cubic Cs3NaTe (Pm-3m) / r2SCAN meta-GGA / formation energy -0.65 eV per atom
rhombohedral Al2B5N6P (R3m), -1.5% biaxial strain parallel to (0001) / DFT-LDA / calculated band gap 0.00 eV
InAl2P3 (I-4m2), at 4 GPa / PBEsol+D3(BJ) / calculated band gap 1.35 eV
trigonal ordered In0.5Al1.5NAs (P3m1) / r2SCAN meta-GGA / formation energy -0.43 eV per atom
tetragonal ordered Sn0.3Si0.7 (I-4m2) / PET-OMAD-S (machine-learned potential) / volume 23.8 Å³ per atom
Pb4Cd2Se5Te (P-3m1), +0.75% biaxial strain in the (0001) plane / GGA-PBEsol / calculated smallest direct gap 0.278 eV
Mg2RuIn3 (R-3m) / HSE06 hybrid DFT / volume 21.0 Å³ per atom
tetragonal KCd2InSe4 (I-42m), under biaxial strain of +3% in the (001) plane, other dimensions fixed / DSH / calculated smallest direct gap 1.700 eV
tetragonal Mn2Fe2N (P4/mmm) / DFT-LDA / calculated band gap 0.00 eV
Ag4Cl3Br (Pm-3m) / r2SCAN meta-GGA / mean electronic relative permittivity 4.692 / long-wavelength refractive index (mean over directions) 2.166 / birefringence (extraordinary less ordinary index) 0.000
orthorhombic ordered Mg0.5Cd0.5B2 (Pmmm) / HSE06 hybrid DFT / density of states within about 0.4 eV of the Fermi level 0.162 states/eV per atom / energy of mixing from MgB2 and CdB2 in the P6/mmm structure 8.029 meV/atom
rhombohedral LaAlO3 (R-3c), strained +1.5% in shear between [1-100] and [11-20] / HSE06 hybrid DFT / calculated band gap 5.08 eV; vs measured: unstrained LaAlO3 (R-3c): band gap = 5.6 eV (single crystal, optical measurement)
rhombohedral TiF (R-3m), 6 GPa / rVV10 (remark: without LO-TO splitting) / highest zone-center phonon 542 cm⁻¹
Ge4As7N (R3) / r2SCAN meta-GGA / volume 19.3 Å³ per atom
rhombohedral ZrAs (R3m) / HSE03+SOC / calculated band gap 0.00 eV; vs measured: ZrAs (P63/mmc): band gap = 0 eV (metallic, no gap)
trigonal CaMg5P4 (P-3m1), +0.8% biaxial strain parallel to (0001) / HSE06 hybrid DFT / lowest optical phonon at the zone centre (negative if imaginary) 87.09 cm⁻¹